{"compound": "orthorhombic ScHfNi", "space_group": "Fmmm", "method": "PBE", "D_calc [g/cm^3]": 8.50, "E_hull (compound itself excluded from the hull) [meV atom⁻¹]": 60, "cohesive energy per atom [eV per atom]": 5.39, "DOS at the Fermi level [per eV per atom]": 1.28}
{"compound": "cubic Ba2ReTcO6", "space_group": "Fm-3m", "method": "HSE06", "cell volume per atom [Å^3/atom]": 13.0}
{"compound": "hexagonal NbCrSi", "space_group": "P-62m", "method": "r²SCAN", "modulus of rigidity (G) [GPa]": 113, "Young modulus [GPa]": 279}
{"compound": "monoclinic Sr2ErRuO6", "space_group": "P21/c", "method": "PBE", "D_calc [g/cm^3]": 6.50, "E_hull (compound itself excluded from the hull) [meV atom⁻¹]": -16}
{"compound": "SrPtAl2", "space_group": "Cmcm", "method": "PBE", "cell volume per atom [Å^3/atom]": 22.5}
{"compound": "orthorhombic TlPo2O6", "space_group": "Immm", "method": "r²SCAN", "formation enthalpy [eV per atom]": -0.79}
{"compound": "hexagonal lithium strontium vanadate", "space_group": "P63", "method": "r²SCAN+rVV10", "cell volume per atom [Å^3/atom]": 14.1}
{"compound": "orthorhombic lithium cobalt oxide", "space_group": "Pmma", "method": "r²SCAN", "cell volume per atom [Å^3/atom]": 8.0, "experiment": "LiCoO2 (R-3m): volume 8.06 Å³/atom (diffraction)"}
{"compound": "hexagonal Gd3Rh2In4", "space_group": "P-62m", "method": "r²SCAN", "bulk modulus B_0 [GPa]": 85}
{"compound": "AgMnP2Se6", "space_group": "C2", "method": "r²SCAN+rVV10", "cell volume per atom [Å^3/atom]": 23.5}
{"compound": "orthorhombic ScNiZn", "space_group": "Cmcm", "method": "r²SCAN", "modulus of rigidity (G) [GPa]": 52, "Young modulus [GPa]": 136}
{"compound": "trigonal Rb2TlLu2F9", "space_group": "P-3m1", "method": "HSE06", "theoretical direct gap E_g^dir [eV]": 5.47, "D_calc [g/cm^3]": 6.01}
{"compound": "LiNbO3-type lithium osmate", "space_group": "R3c", "method": "HSE06", "magnetic moment per atom [Bohr magnetons per atom]": 0.00}
{"compound": "HgI2", "space_group": "C2/m", "method": "HSE06", "theoretical VBM–CBM gap [eV]": 2.92, "experiment": "HgI2 (P42/nmc): band gap 2.13 eV (300 K)"}
{"compound": "monoclinic RbBi2BrF6", "space_group": "C2/m", "method": "DD-r²SCANH with spin-orbit coupling", "difference between the lowest direct and fundamental band gaps (E_dir − E_g) in DD-r2SCANH [eV]": 0.27}
{"compound": "cubic IrSeI", "space_group": "F-43m", "method": "optB86b-vdW", "formation enthalpy [eV per atom]": -0.15}